Computed values

Mo2O3(PO4)2 (Fmm2) (temperature: 300) was studied in Boltzmann equation in the hybrid HSE06, where its average lattice thermal conductivity at 300 K from the Boltzmann transport equation (HSE06) equals 2.47 W m⁻¹ K⁻¹, its smallest principal value of the HSE06 BTE lattice thermal conductivity tensor at 300 K equals 1.67 W m⁻¹ K⁻¹, its ratio of κL along the most conductive direction to that along the least conductive at 300 K (Boltzmann transport, HSE06) equals 2.32, its HSE06-BTE average phonon linewidth normalized by frequency at 300 K equals 3.99 % and its wave-like tunneling fraction of κL at 300 K from the Boltzmann transport equation with HSE06 equals 20.32 %. AlHSe (P42/mmc) (temperature: 300, grain: 20) was studied in Boltzmann equation in the hybrid HSE06, where its average lattice thermal conductivity at 300 K from the Boltzmann transport equation (HSE06) equals 20.90 W m⁻¹ K⁻¹, its smallest principal value of the HSE06 BTE lattice thermal conductivity tensor at 300 K equals 12.90 W m⁻¹ K⁻¹, its ratio of κL along the most conductive direction to that along the least conductive at 300 K (Boltzmann transport, HSE06) equals 1.93, its HSE06-BTE average phonon linewidth normalized by frequency at 300 K equals 0.77 %, its wave-like tunneling fraction of κL at 300 K from the Boltzmann transport equation with HSE06 equals 0.88 % and its isotropically averaged κph for 20 nm grains at 300 K at the HSE06 level equals 6.9 W m⁻¹ K⁻¹. Within Boltzmann equation in the hybrid HSE06, LiTaIrAl (F-43m) (temperature: 300) is found to have an average lattice thermal conductivity at 300 K from the Boltzmann transport equation (HSE06) of 41.25 W m⁻¹ K⁻¹, a smallest principal value of the HSE06 BTE lattice thermal conductivity tensor at 300 K of 41.25 W m⁻¹ K⁻¹, a ratio of κL along the most conductive direction to that along the least conductive at 300 K (Boltzmann transport, HSE06) of 1.00, a mean relative phonon linewidth at 300 K (HSE06) of 0.4 % and a wave-like tunneling fraction of κL at 300 K from the Boltzmann transport equation with HSE06 of 0.57 %. Within Boltzmann equation in the hybrid HSE06, ZnBeGeSiN4 (I-4) (temperature: 300) is found to have an average lattice thermal conductivity at 300 K from the Boltzmann transport equation (HSE06) of 55.40 W m⁻¹ K⁻¹, a lowest principal lattice thermal conductivity κ_lat at T = 300 K with the HSE06 hybrid functional of 52.0 W m⁻¹ K⁻¹, a ratio of κL along the most conductive direction to that along the least conductive at 300 K (Boltzmann transport, HSE06) of 1.19, a HSE06-BTE average phonon linewidth normalized by frequency at 300 K of 0.36 % and a wave-like tunneling fraction of κL at 300 K from the Boltzmann transport equation with HSE06 of 0.17 %. Within Boltzmann equation in the hybrid HSE06, Ba5Au(PO4)3 (P63/m) (temperature: 300) is found to have an average lattice thermal conductivity at 300 K from the Boltzmann transport equation (HSE06) of 0.66 W m⁻¹ K⁻¹, a smallest principal value of the HSE06 BTE lattice thermal conductivity tensor at 300 K of 0.63 W m⁻¹ K⁻¹, a ratio of κL along the most conductive direction to that along the least conductive at 300 K (Boltzmann transport, HSE06) of 1.13, a mean relative phonon linewidth at 300 K (HSE06) of 7.1 % and a wave-like tunneling fraction of κL at 300 K from the Boltzmann transport equation with HSE06 of 45.01 %. Within Boltzmann equation in the hybrid HSE06+D3, WMoS4 (P-6m2) (temperature: 300) is found to have an average lattice thermal conductivity at 300 K from the Boltzmann transport equation (HSE06) of 110.36 W m⁻¹ K⁻¹, a smallest principal value of the HSE06 BTE lattice thermal conductivity tensor at 300 K of 4.19 W m⁻¹ K⁻¹, a ratio of κL along the most conductive direction to that along the least conductive at 300 K (Boltzmann transport, HSE06) of 39.02, a HSE06-BTE average phonon linewidth normalized by frequency at 300 K of 0.13 % and a wave-like tunneling fraction of κL at 300 K from the Boltzmann transport equation with HSE06 of 0.04 %. 4H-SiC (P63mc) (temperature: 300) was studied in Boltzmann equation in the hybrid HSE06, where its average lattice thermal conductivity at 300 K from the Boltzmann transport equation (HSE06) equals 434.61 W m⁻¹ K⁻¹, its smallest principal value of the HSE06 BTE lattice thermal conductivity tensor at 300 K equals 366.75 W m⁻¹ K⁻¹, its ratio of κL along the most conductive direction to that along the least conductive at 300 K (Boltzmann transport, HSE06) equals 1.28, its HSE06-BTE average phonon linewidth normalized by frequency at 300 K equals 0.12 % and its wave-like tunneling fraction of κL at 300 K from the Boltzmann transport equation with HSE06 equals 0.08 %. Experiment gives SiC (P63mc) a thermal conductivity of 4.9 W/(cm K) (4H, 298 K, high purity). CdBe4Te5 (I-4m2) (temperature: 300) was studied in Boltzmann equation in the hybrid HSE06, where its average lattice thermal conductivity at 300 K from the Boltzmann transport equation (HSE06) equals 12.25 W m⁻¹ K⁻¹, its smallest principal value of the HSE06 BTE lattice thermal conductivity tensor at 300 K equals 5.95 W m⁻¹ K⁻¹, its ratio of κL along the most conductive direction to that along the least conductive at 300 K (Boltzmann transport, HSE06) equals 2.59, its HSE06-BTE average phonon linewidth normalized by frequency at 300 K equals 0.60 % and its wave-like tunneling fraction of κL at 300 K from the Boltzmann transport equation with HSE06 equals 0.66 %. Within Boltzmann equation in the hybrid HSE06, Mg2NbO2F3 (Pmn21) (temperature: 300) is found to have an average lattice thermal conductivity at 300 K from the Boltzmann transport equation (HSE06) of 10.55 W m⁻¹ K⁻¹, a smallest principal value of the HSE06 BTE lattice thermal conductivity tensor at 300 K of 2.37 W m⁻¹ K⁻¹, a ratio of κL along the most conductive direction to that along the least conductive at 300 K (Boltzmann transport, HSE06) of 8.14, a HSE06-BTE average phonon linewidth normalized by frequency at 300 K of 1.33 % and a wave-like tunneling fraction of κL at 300 K from the Boltzmann transport equation with HSE06 of 3.39 %. MgGeN2 (I-42d) (temperature: 300) was studied in Boltzmann equation in the hybrid HSE06, where its average lattice thermal conductivity at 300 K from the Boltzmann transport equation (HSE06) equals 68.85 W m⁻¹ K⁻¹, its lowest principal lattice thermal conductivity κ_lat at T = 300 K with the HSE06 hybrid functional equals 67.0 W m⁻¹ K⁻¹, its ratio of κL along the most conductive direction to that along the least conductive at 300 K (Boltzmann transport, HSE06) equals 1.08, its HSE06-BTE average phonon linewidth normalized by frequency at 300 K equals 0.36 % and its wave-like tunneling fraction of κL at 300 K from the Boltzmann transport equation with HSE06 equals 0.57 %. O'3-NaNiO2 (C2/m) (temperature: 300) was studied in Boltzmann equation in the hybrid HSE06 (remark: without scattering by spins), where its average lattice thermal conductivity at 300 K from the Boltzmann transport equation (HSE06) equals 17.52 W m⁻¹ K⁻¹, its smallest principal value of the HSE06 BTE lattice thermal conductivity tensor at 300 K equals 7.72 W m⁻¹ K⁻¹ and its ratio of κL along the most conductive direction to that along the least conductive at 300 K (Boltzmann transport, HSE06) equals 4.25. chalcopyrite MgSiN2 (I-42d) (temperature: 300) was studied in Boltzmann equation in the hybrid HSE06, where its average lattice thermal conductivity at 300 K from the Boltzmann transport equation (HSE06) equals 63.10 W m⁻¹ K⁻¹, its lowest principal lattice thermal conductivity κ_lat at T = 300 K with the HSE06 hybrid functional equals 57.8 W m⁻¹ K⁻¹, its ratio of κL along the most conductive direction to that along the least conductive at 300 K (Boltzmann transport, HSE06) equals 1.14, its HSE06-BTE average phonon linewidth normalized by frequency at 300 K equals 0.37 % and its wave-like tunneling fraction of κL at 300 K from the Boltzmann transport equation with HSE06 equals 0.55 %. Experimentally, MgSiN2 (Pna21) has a thermal conductivity of 23 W/(m K) (polycrystal, 300 K). Within Boltzmann equation in the hybrid HSE06, cristobalite-type boron phosphate (temperature: 300) is found to have an average lattice thermal conductivity at 300 K from the Boltzmann transport equation (HSE06) of 49.63 W m⁻¹ K⁻¹, a lowest principal lattice thermal conductivity κ_lat at T = 300 K with the HSE06 hybrid functional of 42.9 W m⁻¹ K⁻¹, a ratio of κL along the most conductive direction to that along the least conductive at 300 K (Boltzmann transport, HSE06) of 1.23, a HSE06-BTE average phonon linewidth normalized by frequency at 300 K of 0.70 % and a wave-like tunneling fraction of κL at 300 K from the Boltzmann transport equation with HSE06 of 0.41 %. Within Boltzmann equation in the hybrid HSE06, GaAl3N4 (P-4m2) (temperature: 300, grain: 20) is found to have an average lattice thermal conductivity at 300 K from the Boltzmann transport equation (HSE06) of 129.12 W m⁻¹ K⁻¹, a smallest principal value of the HSE06 BTE lattice thermal conductivity tensor at 300 K of 81.01 W m⁻¹ K⁻¹, a ratio of κL along the most conductive direction to that along the least conductive at 300 K (Boltzmann transport, HSE06) of 1.89, a HSE06-BTE average phonon linewidth normalized by frequency at 300 K of 0.20 %, a wave-like tunneling fraction of κL at 300 K from the Boltzmann transport equation with HSE06 of 0.00 % and an isotropically averaged κph for 20 nm grains at 300 K at the HSE06 level of 19.5 W m⁻¹ K⁻¹. Within Boltzmann equation in the hybrid HSE06, TaIrSn (F-43m) (temperature: 300) is found to have an average lattice thermal conductivity at 300 K from the Boltzmann transport equation (HSE06) of 23.31 W m⁻¹ K⁻¹, a smallest principal value of the HSE06 BTE lattice thermal conductivity tensor at 300 K of 23.31 W m⁻¹ K⁻¹, a ratio of κL along the most conductive direction to that along the least conductive at 300 K (Boltzmann transport, HSE06) of 1.00, a HSE06-BTE average phonon linewidth normalized by frequency at 300 K of 0.30 % and a wave-like tunneling fraction of κL at 300 K from the Boltzmann transport equation with HSE06 of 0.00 %. SrNi7Al6O18 (P-1) (temperature: 300) was studied in Boltzmann equation in the hybrid HSE06 (remark: without scattering by spins), where its average lattice thermal conductivity at 300 K from the Boltzmann transport equation (HSE06) equals 3.78 W m⁻¹ K⁻¹, its smallest principal value of the HSE06 BTE lattice thermal conductivity tensor at 300 K equals 3.27 W m⁻¹ K⁻¹ and its ratio of κL along the most conductive direction to that along the least conductive at 300 K (Boltzmann transport, HSE06) equals 1.44. Within Boltzmann equation in the hybrid HSE06, tantalum borate (TaBO4) (I41/amd) (temperature: 300) is found to have an average lattice thermal conductivity at 300 K from the Boltzmann transport equation (HSE06) of 48.40 W m⁻¹ K⁻¹, a smallest principal value of the HSE06 BTE lattice thermal conductivity tensor at 300 K of 44.70 W m⁻¹ K⁻¹, a ratio of κL along the most conductive direction to that along the least conductive at 300 K (Boltzmann transport, HSE06) of 1.25, a HSE06-BTE average phonon linewidth normalized by frequency at 300 K of 0.62 % and a wave-like tunneling fraction of κL at 300 K from the Boltzmann transport equation with HSE06 of 0.94 %. Within Boltzmann equation in the hybrid HSE06, schiavinatoite (NbBO4) (temperature: 300) is found to have an average lattice thermal conductivity at 300 K from the Boltzmann transport equation (HSE06) of 40.51 W m⁻¹ K⁻¹, a lowest principal lattice thermal conductivity κ_lat at T = 300 K with the HSE06 hybrid functional of 36.1 W m⁻¹ K⁻¹, a ratio of κL along the most conductive direction to that along the least conductive at 300 K (Boltzmann transport, HSE06) of 1.37, a HSE06-BTE average phonon linewidth normalized by frequency at 300 K of 0.62 % and a wave-like tunneling fraction of κL at 300 K from the Boltzmann transport equation with HSE06 of 1.27 %. Within Boltzmann equation in the hybrid HSE06, CaGe(BO3)2 (R-3) (temperature: 300) is found to have an average lattice thermal conductivity at 300 K from the Boltzmann transport equation (HSE06) of 12.83 W m⁻¹ K⁻¹, a smallest principal value of the HSE06 BTE lattice thermal conductivity tensor at 300 K of 8.33 W m⁻¹ K⁻¹, a ratio of κL along the most conductive direction to that along the least conductive at 300 K (Boltzmann transport, HSE06) of 1.81, a HSE06-BTE average phonon linewidth normalized by frequency at 300 K of 1.11 % and a wave-like tunneling fraction of κL at 300 K from the Boltzmann transport equation with HSE06 of 2.19 %. Within Boltzmann equation in the hybrid HSE06, VB2O4 (C2/c) (temperature: 300, grain: 20) (remark: without scattering by spins) is found to have an average lattice thermal conductivity at 300 K from the Boltzmann transport equation (HSE06) of 39.17 W m⁻¹ K⁻¹, a smallest principal value of the HSE06 BTE lattice thermal conductivity tensor at 300 K of 33.08 W m⁻¹ K⁻¹, a ratio of κL along the most conductive direction to that along the least conductive at 300 K (Boltzmann transport, HSE06) of 1.44 and an isotropically averaged κph for 20 nm grains at 300 K at the HSE06 level of 11.1 W m⁻¹ K⁻¹. Within Boltzmann equation in the hybrid HSE06, AuGaO2 (P63/mmc) (temperature: 300) is found to have an average lattice thermal conductivity at 300 K from the Boltzmann transport equation (HSE06) of 23.67 W m⁻¹ K⁻¹, a lowest principal lattice thermal conductivity κ_lat at T = 300 K with the HSE06 hybrid functional of 19.79 W m⁻¹ K⁻¹, a maximum-to-minimum directional phonon thermal conductivity ratio at 300 K from HSE06 of 1.6, a mean relative phonon linewidth at 300 K (HSE06) of 1.5 % and a wave-like tunneling fraction of κL at 300 K from the Boltzmann transport equation with HSE06 of 0.66 %. manganese aluminum oxide spinel (Fd-3m) (temperature: 300) was studied in Boltzmann equation in the hybrid HSE06 (remark: without scattering by spins), where its average lattice thermal conductivity at 300 K from the Boltzmann transport equation (HSE06) equals 19.00 W m⁻¹ K⁻¹, its smallest principal value of the HSE06 BTE lattice thermal conductivity tensor at 300 K equals 19.00 W m⁻¹ K⁻¹ and its ratio of κL along the most conductive direction to that along the least conductive at 300 K (Boltzmann transport, HSE06) equals 1.00. Within Boltzmann equation in the hybrid HSE06, strontium orthotellurate (Sr3TeO6) (P21/c) (temperature: 300) is found to have an average lattice thermal conductivity at 300 K from the Boltzmann transport equation (HSE06) of 2.02 W m⁻¹ K⁻¹, a smallest principal value of the HSE06 BTE lattice thermal conductivity tensor at 300 K of 1.94 W m⁻¹ K⁻¹, a ratio of κL along the most conductive direction to that along the least conductive at 300 K (Boltzmann transport, HSE06) of 1.12, a HSE06-BTE average phonon linewidth normalized by frequency at 300 K of 3.23 % and a wave-like tunneling fraction of κL at 300 K from the Boltzmann transport equation with HSE06 of 19.27 %. Within Boltzmann equation in the hybrid HSE06, Sr3Nb4O8Te (P21/m) (temperature: 300) is found to have an average lattice thermal conductivity at 300 K from the Boltzmann transport equation (HSE06) of 8.95 W m⁻¹ K⁻¹, a smallest principal value of the HSE06 BTE lattice thermal conductivity tensor at 300 K of 1.84 W m⁻¹ K⁻¹, a ratio of κL along the most conductive direction to that along the least conductive at 300 K (Boltzmann transport, HSE06) of 6.89, a HSE06-BTE average phonon linewidth normalized by frequency at 300 K of 0.86 % and a wave-like tunneling fraction of κL at 300 K from the Boltzmann transport equation with HSE06 of 3.27 %. tetragonal strontium molybdate (temperature: 300) was studied in Boltzmann equation in the hybrid HSE06, where its average lattice thermal conductivity at 300 K from the Boltzmann transport equation (HSE06) equals 3.04 W m⁻¹ K⁻¹, its smallest principal value of the HSE06 BTE lattice thermal conductivity tensor at 300 K equals 2.75 W m⁻¹ K⁻¹, its ratio of κL along the most conductive direction to that along the least conductive at 300 K (Boltzmann transport, HSE06) equals 1.16, its HSE06-BTE average phonon linewidth normalized by frequency at 300 K equals 2.26 % and its wave-like tunneling fraction of κL at 300 K from the Boltzmann transport equation with HSE06 equals 9.43 %. When it is measured, the thermal conductivity is 4.16 W/(m K) (along c, 295 K, quoted from Flournoy and Brixner 1965). Within Boltzmann equation in the hybrid HSE06, CoCr(BO3)2 (R-3) (temperature: 300) (remark: without scattering by spins) is found to have an average lattice thermal conductivity at 300 K from the Boltzmann transport equation (HSE06) of 51.56 W m⁻¹ K⁻¹, a smallest principal value of the HSE06 BTE lattice thermal conductivity tensor at 300 K of 46.42 W m⁻¹ K⁻¹ and a ratio of κL along the most conductive direction to that along the least conductive at 300 K (Boltzmann transport, HSE06) of 1.17. KGeB3 (R-3m) (temperature: 300) was studied in Boltzmann equation in the hybrid HSE06, where its average lattice thermal conductivity at 300 K from the Boltzmann transport equation (HSE06) equals 26.31 W m⁻¹ K⁻¹, its smallest principal value of the HSE06 BTE lattice thermal conductivity tensor at 300 K equals 16.12 W m⁻¹ K⁻¹, its ratio of κL along the most conductive direction to that along the least conductive at 300 K (Boltzmann transport, HSE06) equals 1.95, its HSE06-BTE average phonon linewidth normalized by frequency at 300 K equals 0.40 % and its wave-like tunneling fraction of κL at 300 K from the Boltzmann transport equation with HSE06 equals 0.60 %. CuZnO2 (P42/mmc) (temperature: 300) was studied in Boltzmann equation in the hybrid HSE06 (remark: without scattering by spins), where its average lattice thermal conductivity at 300 K from the Boltzmann transport equation (HSE06) equals 32.15 W m⁻¹ K⁻¹, its smallest principal value of the HSE06 BTE lattice thermal conductivity tensor at 300 K equals 15.51 W m⁻¹ K⁻¹ and its ratio of κL along the most conductive direction to that along the least conductive at 300 K (Boltzmann transport, HSE06) equals 2.61. LaCd2ZnP3 (Cmcm) (temperature: 300) was studied in Boltzmann equation in the hybrid HSE06, where its average lattice thermal conductivity at 300 K from the Boltzmann transport equation (HSE06) equals 5.22 W m⁻¹ K⁻¹, its smallest principal value of the HSE06 BTE lattice thermal conductivity tensor at 300 K equals 1.56 W m⁻¹ K⁻¹, its ratio of κL along the most conductive direction to that along the least conductive at 300 K (Boltzmann transport, HSE06) equals 4.50, its HSE06-BTE average phonon linewidth normalized by frequency at 300 K equals 2.34 % and its wave-like tunneling fraction of κL at 300 K from the Boltzmann transport equation with HSE06 equals 2.26 %. zircon-type ScPO4 (I41/amd) (temperature: 300) was studied in Boltzmann equation in the hybrid HSE06, where its average lattice thermal conductivity at 300 K from the Boltzmann transport equation (HSE06) equals 15.17 W m⁻¹ K⁻¹, its smallest principal value of the HSE06 BTE lattice thermal conductivity tensor at 300 K equals 12.88 W m⁻¹ K⁻¹, its ratio of κL along the most conductive direction to that along the least conductive at 300 K (Boltzmann transport, HSE06) equals 1.53, its HSE06-BTE average phonon linewidth normalized by frequency at 300 K equals 1.11 % and its wave-like tunneling fraction of κL at 300 K from the Boltzmann transport equation with HSE06 equals 4.07 %. BaBe8As2P4 (Immm) (temperature: 300) was studied in Boltzmann equation in the hybrid HSE06, where its average lattice thermal conductivity at 300 K from the Boltzmann transport equation (HSE06) equals 7.87 W m⁻¹ K⁻¹, its smallest principal value of the HSE06 BTE lattice thermal conductivity tensor at 300 K equals 2.21 W m⁻¹ K⁻¹, its ratio of κL along the most conductive direction to that along the least conductive at 300 K (Boltzmann transport, HSE06) equals 4.92, its HSE06-BTE average phonon linewidth normalized by frequency at 300 K equals 1.55 % and its wave-like tunneling fraction of κL at 300 K from the Boltzmann transport equation with HSE06 equals 3.53 %. Within Boltzmann equation in the hybrid HSE06, Cd2Se7O16 (P1) (temperature: 300) is found to have an average lattice thermal conductivity at 300 K from the Boltzmann transport equation (HSE06) of 0.57 W m⁻¹ K⁻¹, a smallest principal value of the HSE06 BTE lattice thermal conductivity tensor at 300 K of 0.47 W m⁻¹ K⁻¹, a ratio of κL along the most conductive direction to that along the least conductive at 300 K (Boltzmann transport, HSE06) of 1.50, a HSE06-BTE average phonon linewidth normalized by frequency at 300 K of 7.28 % and a wave-like tunneling fraction of κL at 300 K from the Boltzmann transport equation with HSE06 of 57.53 %.